DFT results

We ran r²SCAN+U on Tm₂CuO₄ in P2₁/c (remark: without scattering by spins) and found that its lattice thermal conductivity along the a axis at 300 K from the Boltzmann transport equation with r2SCAN+U is 7.98 W/m-K, its r2SCAN+U phonon thermal conductivity in the b direction at 300 K from the Boltzmann transport equation is 10.21 W/m-K, its c-axis lattice thermal conductivity at 300 K from the Boltzmann transport equation with r2SCAN+U is 10.70 W/m-K, its largest eigenvalue of κ_lat (r2SCAN+U, phonon BTE, T = 300 K) is 10.75 W/m-K and its average κ_L at 300 K without isotope scattering (r2SCAN+U, phonon BTE) is 9.64 W/m-K. When mariinskite (BeCr₂O₄) is calculated with r²SCAN+U (remark: without scattering by spins), the lattice thermal conductivity along the a axis at 300 K from the Boltzmann transport equation with r2SCAN+U is 40.55 W/m-K, the r2SCAN+U phonon thermal conductivity in the b direction at 300 K from the Boltzmann transport equation is 49.43 W/m-K, the c-axis lattice thermal conductivity at 300 K from the Boltzmann transport equation with r2SCAN+U is 53.17 W/m-K, the largest eigenvalue of κ_lat (r2SCAN+U, phonon BTE, T = 300 K) is 53.17 W/m-K and the average κ_L at 300 K without isotope scattering (r2SCAN+U, phonon BTE) is 48.49 W/m-K. We ran r²SCAN+U on Pr₂MnZrO₆ in P2₁/c (remark: without scattering by spins) and found that its lattice thermal conductivity along the a axis at 300 K from the Boltzmann transport equation with r2SCAN+U is 3.48 W/m-K, its r2SCAN+U phonon thermal conductivity in the b direction at 300 K from the Boltzmann transport equation is 2.84 W/m-K, its c-axis lattice thermal conductivity at 300 K from the Boltzmann transport equation with r2SCAN+U is 3.04 W/m-K, its largest eigenvalue of κ_lat (r2SCAN+U, phonon BTE, T = 300 K) is 3.48 W/m-K and its average κ_L at 300 K without isotope scattering (r2SCAN+U, phonon BTE) is 3.08 W/m-K. We ran r²SCAN+U+rVV10 on Ni₂(TeO₃)Cl₂ in P2₁/m (remark: without scattering by spins) and found that its lattice thermal conductivity along the a axis at 300 K from the Boltzmann transport equation with r2SCAN+U is 4.60 W/m-K, its r2SCAN+U phonon thermal conductivity in the b direction at 300 K from the Boltzmann transport equation is 5.07 W/m-K, its c-axis lattice thermal conductivity at 300 K from the Boltzmann transport equation with r2SCAN+U is 1.96 W/m-K, its average κ_L at 300 K without isotope scattering (r2SCAN+U, phonon BTE) is 3.90 W/m-K and its largest eigenvalue of κ_lat (r2SCAN+U, phonon BTE, T = 300 K) is 5.07 W/m-K. We ran r²SCAN+U on Mn5(AsO4)3Cl in P63/m (remark: without scattering by spins) and found that its lattice thermal conductivity along the a axis at 300 K from the Boltzmann transport equation with r2SCAN+U is 2.14 W/m-K, its r2SCAN+U phonon thermal conductivity in the b direction at 300 K from the Boltzmann transport equation is 2.14 W/m-K, its c-axis lattice thermal conductivity at 300 K from the Boltzmann transport equation with r2SCAN+U is 3.66 W/m-K, its largest eigenvalue of κ_lat (r2SCAN+U, phonon BTE, T = 300 K) is 3.66 W/m-K and its average κ_L at 300 K without isotope scattering (r2SCAN+U, phonon BTE) is 2.67 W/m-K. When MgMnP2O7 in C2 is calculated with r²SCAN+U (remark: without scattering by spins), the lattice thermal conductivity along the a axis at 300 K from the Boltzmann transport equation with r2SCAN+U is 2.09 W/m-K, the r2SCAN+U phonon thermal conductivity in the b direction at 300 K from the Boltzmann transport equation is 1.93 W/m-K, the c-axis lattice thermal conductivity at 300 K from the Boltzmann transport equation with r2SCAN+U is 2.44 W/m-K, the largest eigenvalue of κ_lat (r2SCAN+U, phonon BTE, T = 300 K) is 2.49 W/m-K and the average κ_L at 300 K without isotope scattering (r2SCAN+U, phonon BTE) is 2.18 W/m-K. We ran r²SCAN+U on MnSc₂O₄ in Fd3̄m (remark: without scattering by spins) and found that its lattice thermal conductivity along the a axis at 300 K from the Boltzmann transport equation with r2SCAN+U is 18.00 W/m-K, its r2SCAN+U phonon thermal conductivity in the b direction at 300 K from the Boltzmann transport equation is 18.00 W/m-K, its c-axis lattice thermal conductivity at 300 K from the Boltzmann transport equation with r2SCAN+U is 18.00 W/m-K, its largest eigenvalue of κ_lat (r2SCAN+U, phonon BTE, T = 300 K) is 18.00 W/m-K and its average κ_L at 300 K without isotope scattering (r2SCAN+U, phonon BTE) is 18.01 W/m-K. When Sr₅Mn₅O₁₃ in P4/m is calculated with r²SCAN+U (remark: without scattering by spins), the lattice thermal conductivity along the a axis at 300 K from the Boltzmann transport equation with r2SCAN+U is 3.54 W/m-K, the r2SCAN+U phonon thermal conductivity in the b direction at 300 K from the Boltzmann transport equation is 3.54 W/m-K, the c-axis lattice thermal conductivity at 300 K from the Boltzmann transport equation with r2SCAN+U is 5.09 W/m-K, the largest eigenvalue of κ_lat (r2SCAN+U, phonon BTE, T = 300 K) is 5.09 W/m-K and the average κ_L at 300 K without isotope scattering (r2SCAN+U, phonon BTE) is 4.08 W/m-K. We ran r²SCAN+U on BaTbCuO₂(BO₃) in P4bm (remark: without scattering by spins) and found that its lattice thermal conductivity along the a axis at 300 K from the Boltzmann transport equation with r2SCAN+U is 4.33 W/m-K, its r2SCAN+U phonon thermal conductivity in the b direction at 300 K from the Boltzmann transport equation is 4.33 W/m-K, its c-axis lattice thermal conductivity at 300 K from the Boltzmann transport equation with r2SCAN+U is 1.86 W/m-K, its largest eigenvalue of κ_lat (r2SCAN+U, phonon BTE, T = 300 K) is 4.33 W/m-K and its average κ_L at 300 K without isotope scattering (r2SCAN+U, phonon BTE) is 3.55 W/m-K. When CaCu(SeO₃)₂ in C2/c is calculated with r²SCAN+U (remark: without scattering by spins), the lattice thermal conductivity along the a axis at 300 K from the Boltzmann transport equation with r2SCAN+U is 2.50 W/m-K, the r2SCAN+U phonon thermal conductivity in the b direction at 300 K from the Boltzmann transport equation is 4.66 W/m-K, the c-axis lattice thermal conductivity at 300 K from the Boltzmann transport equation with r2SCAN+U is 3.20 W/m-K, the largest eigenvalue of κ_lat (r2SCAN+U, phonon BTE, T = 300 K) is 4.66 W/m-K and the average κ_L at 300 K without isotope scattering (r2SCAN+U, phonon BTE) is 3.48 W/m-K. When Sc₂TiO₅ in Cmc2₁ is calculated with r²SCAN+U, the lattice thermal conductivity along the a axis at 300 K from the Boltzmann transport equation with r2SCAN+U is 10.19 W/m-K, the r2SCAN+U phonon thermal conductivity in the b direction at 300 K from the Boltzmann transport equation is 8.36 W/m-K, the c-axis lattice thermal conductivity at 300 K from the Boltzmann transport equation with r2SCAN+U is 10.18 W/m-K, the largest eigenvalue of κ_lat (r2SCAN+U, phonon BTE, T = 300 K) is 10.19 W/m-K, the phonon mean free path at 50% cumulative lattice thermal conductivity at 300 K (BTE, r2SCAN+U) is 52.7 nm and the average κ_L at 300 K without isotope scattering (r2SCAN+U, phonon BTE) is 9.59 W/m-K. We ran r²SCAN+U on SrCu2O3 in Cmmm (remark: without scattering by spins) and found that its lattice thermal conductivity along the a axis at 300 K from the Boltzmann transport equation with r2SCAN+U is 12.71 W/m-K, its r2SCAN+U phonon thermal conductivity in the b direction at 300 K from the Boltzmann transport equation is 8.59 W/m-K, its c-axis lattice thermal conductivity at 300 K from the Boltzmann transport equation with r2SCAN+U is 4.62 W/m-K, its largest eigenvalue of κ_lat (r2SCAN+U, phonon BTE, T = 300 K) is 12.71 W/m-K and its average κ_L at 300 K without isotope scattering (r2SCAN+U, phonon BTE) is 8.70 W/m-K. When Cs₂LiMnO₄ in Cmc2₁ is calculated with r²SCAN+U (remark: without scattering by spins), the lattice thermal conductivity along the a axis at 300 K from the Boltzmann transport equation with r2SCAN+U is 1.45 W/m-K, the r2SCAN+U phonon thermal conductivity in the b direction at 300 K from the Boltzmann transport equation is 0.71 W/m-K, the c-axis lattice thermal conductivity at 300 K from the Boltzmann transport equation with r2SCAN+U is 1.00 W/m-K, the largest eigenvalue of κ_lat (r2SCAN+U, phonon BTE, T = 300 K) is 1.45 W/m-K and the average κ_L at 300 K without isotope scattering (r2SCAN+U, phonon BTE) is 1.06 W/m-K. We ran r²SCAN+U on CrNbO₄ in C2/m (remark: without scattering by spins) and found that its lattice thermal conductivity along the a axis at 300 K from the Boltzmann transport equation with r2SCAN+U is 13.48 W/m-K, its r2SCAN+U phonon thermal conductivity in the b direction at 300 K from the Boltzmann transport equation is 20.94 W/m-K, its c-axis lattice thermal conductivity at 300 K from the Boltzmann transport equation with r2SCAN+U is 12.05 W/m-K, its largest eigenvalue of κ_lat (r2SCAN+U, phonon BTE, T = 300 K) is 20.94 W/m-K and its average κ_L at 300 K without isotope scattering (r2SCAN+U, phonon BTE) is 15.63 W/m-K. We ran r²SCAN+U on Cr₃(PO₄)₂ in P2₁/c (remark: without scattering by spins) and found that its lattice thermal conductivity along the a axis at 300 K from the Boltzmann transport equation with r2SCAN+U is 5.36 W/m-K, its r2SCAN+U phonon thermal conductivity in the b direction at 300 K from the Boltzmann transport equation is 5.35 W/m-K, its c-axis lattice thermal conductivity at 300 K from the Boltzmann transport equation with r2SCAN+U is 6.52 W/m-K, its largest eigenvalue of κ_lat (r2SCAN+U, phonon BTE, T = 300 K) is 7.40 W/m-K and its average κ_L at 300 K without isotope scattering (r2SCAN+U, phonon BTE) is 6.06 W/m-K. We ran r²SCAN+U on NiAsO3 in P1 (remark: without scattering by spins) and found that its lattice thermal conductivity along the a axis at 300 K from the Boltzmann transport equation with r2SCAN+U is 8.03 W/m-K, its r2SCAN+U phonon thermal conductivity in the b direction at 300 K from the Boltzmann transport equation is 5.37 W/m-K, its c-axis lattice thermal conductivity at 300 K from the Boltzmann transport equation with r2SCAN+U is 6.43 W/m-K, its largest eigenvalue of κ_lat (r2SCAN+U, phonon BTE, T = 300 K) is 9.10 W/m-K and its average κ_L at 300 K without isotope scattering (r2SCAN+U, phonon BTE) is 6.59 W/m-K. When BeRh₂O₄ in Pnma is calculated with r²SCAN+U, the lattice thermal conductivity along the a axis at 300 K from the Boltzmann transport equation with r2SCAN+U is 62.33 W/m-K, the r2SCAN+U phonon thermal conductivity in the b direction at 300 K from the Boltzmann transport equation is 74.62 W/m-K, the c-axis lattice thermal conductivity at 300 K from the Boltzmann transport equation with r2SCAN+U is 65.32 W/m-K, the largest eigenvalue of κ_lat (r2SCAN+U, phonon BTE, T = 300 K) is 74.62 W/m-K, the phonon mean free path at 50% cumulative lattice thermal conductivity at 300 K (BTE, r2SCAN+U) is 211.5 nm and the average κ_L at 300 K without isotope scattering (r2SCAN+U, phonon BTE) is 67.71 W/m-K. We ran r²SCAN+U on Mg₃MnO₄ in I4/mmm (remark: without scattering by spins) and found that its lattice thermal conductivity along the a axis at 300 K from the Boltzmann transport equation with r2SCAN+U is 20.42 W/m-K, its r2SCAN+U phonon thermal conductivity in the b direction at 300 K from the Boltzmann transport equation is 20.42 W/m-K, its c-axis lattice thermal conductivity at 300 K from the Boltzmann transport equation with r2SCAN+U is 19.60 W/m-K, its largest eigenvalue of κ_lat (r2SCAN+U, phonon BTE, T = 300 K) is 20.42 W/m-K and its average κ_L at 300 K without isotope scattering (r2SCAN+U, phonon BTE) is 20.59 W/m-K. We ran r²SCAN+U on SrCaCu(PO4)2 in P-1 (remark: without scattering by spins) and found that its lattice thermal conductivity along the a axis at 300 K from the Boltzmann transport equation with r2SCAN+U is 2.34 W/m-K, its r2SCAN+U phonon thermal conductivity in the b direction at 300 K from the Boltzmann transport equation is 2.38 W/m-K, its c-axis lattice thermal conductivity at 300 K from the Boltzmann transport equation with r2SCAN+U is 2.45 W/m-K, its largest eigenvalue of κ_lat (r2SCAN+U, phonon BTE, T = 300 K) is 3.01 W/m-K and its average κ_L at 300 K without isotope scattering (r2SCAN+U, phonon BTE) is 2.49 W/m-K. When YMg₃₀NiO₃₂ in P4/mmm is calculated with r²SCAN+U (remark: without scattering by spins), the lattice thermal conductivity along the a axis at 300 K from the Boltzmann transport equation with r2SCAN+U is 15.22 W/m-K, the r2SCAN+U phonon thermal conductivity in the b direction at 300 K from the Boltzmann transport equation is 15.22 W/m-K, the c-axis lattice thermal conductivity at 300 K from the Boltzmann transport equation with r2SCAN+U is 16.65 W/m-K, the largest eigenvalue of κ_lat (r2SCAN+U, phonon BTE, T = 300 K) is 16.65 W/m-K and the average κ_L at 300 K without isotope scattering (r2SCAN+U, phonon BTE) is 16.02 W/m-K. When YMnFeO₅ in Pbam is calculated with r²SCAN+U (remark: without scattering by spins), the lattice thermal conductivity along the a axis at 300 K from the Boltzmann transport equation with r2SCAN+U is 7.10 W/m-K, the r2SCAN+U phonon thermal conductivity in the b direction at 300 K from the Boltzmann transport equation is 10.24 W/m-K, the c-axis lattice thermal conductivity at 300 K from the Boltzmann transport equation with r2SCAN+U is 12.42 W/m-K, the largest eigenvalue of κ_lat (r2SCAN+U, phonon BTE, T = 300 K) is 12.42 W/m-K and the average κ_L at 300 K without isotope scattering (r2SCAN+U, phonon BTE) is 9.96 W/m-K. We ran r²SCAN+U on Ba6YMn(BO3)6 in P-1 (remark: without scattering by spins) and found that its lattice thermal conductivity along the a axis at 300 K from the Boltzmann transport equation with r2SCAN+U is 2.14 W/m-K, its r2SCAN+U phonon thermal conductivity in the b direction at 300 K from the Boltzmann transport equation is 2.20 W/m-K, its c-axis lattice thermal conductivity at 300 K from the Boltzmann transport equation with r2SCAN+U is 2.13 W/m-K, its largest eigenvalue of κ_lat (r2SCAN+U, phonon BTE, T = 300 K) is 2.41 W/m-K and its average κ_L at 300 K without isotope scattering (r2SCAN+U, phonon BTE) is 2.22 W/m-K. Measurements on CuCrO2 (R-3m) find a thermal conductivity of 5.5 W/(m K) (polycrystal, 300 K). When CuCrO₂ in R3̄m is calculated with r²SCAN+U (remark: without scattering by spins), the lattice thermal conductivity along the a axis at 300 K from the Boltzmann transport equation with r2SCAN+U is 63.59 W/m-K, the r2SCAN+U phonon thermal conductivity in the b direction at 300 K from the Boltzmann transport equation is 63.59 W/m-K, the c-axis lattice thermal conductivity at 300 K from the Boltzmann transport equation with r2SCAN+U is 73.57 W/m-K, the largest eigenvalue of κ_lat (r2SCAN+U, phonon BTE, T = 300 K) is 73.57 W/m-K and the average κ_L at 300 K without isotope scattering (r2SCAN+U, phonon BTE) is 69.04 W/m-K. When CrP2O7 in P21 is calculated with r²SCAN+U (remark: without scattering by spins), the lattice thermal conductivity along the a axis at 300 K from the Boltzmann transport equation with r2SCAN+U is 5.79 W/m-K, the r2SCAN+U phonon thermal conductivity in the b direction at 300 K from the Boltzmann transport equation is 3.06 W/m-K, the c-axis lattice thermal conductivity at 300 K from the Boltzmann transport equation with r2SCAN+U is 4.00 W/m-K, the largest eigenvalue of κ_lat (r2SCAN+U, phonon BTE, T = 300 K) is 5.99 W/m-K and the average κ_L at 300 K without isotope scattering (r2SCAN+U, phonon BTE) is 4.10 W/m-K.